monoclinic UFeGe (P21/m): calculated and measured properties

Band gap: calculated: DFT (r2SCAN) 0.00 eV; hybrid DFT (HSE06) 0.00 eV | expt.: 0 eV (a metal, no gap)